Calculated properties

Formula & Space group & Functional & Calculated min. direct gap [eV] & measured \\
\hline
CsAlAs$_2$O$_7$ & #14 & DFT-HSE06 & 5.49 & - \\
AuBiAs$_6$P$_8$ & #62 & DFT-r2SCAN & 1.45 & - \\
Cs$_2$BaO$_2$ & #164 & DFT-HSE06 & 2.94 & - \\
In(NH3)2F3 & C2/m & DFT-HSE06 & 6.69 & - \\
lead titanium oxide & #63 & DFT-HSE06 & 2.93 & - \\
La$_2$ZnO$_2$S$_2$ & #137 & DFT-HSE06 & 3.54 & - \\
Cs$_2$BiReO$_6$ & #8 & DFT-HSE06 & 2.62 & - \\
CaZn$_2$N$_2$ & #164 & DFT-HSE06 & 1.89 & band gap 1.9 eV (crystalline CaZn2N2, powder, 300 K, optical absorption) \\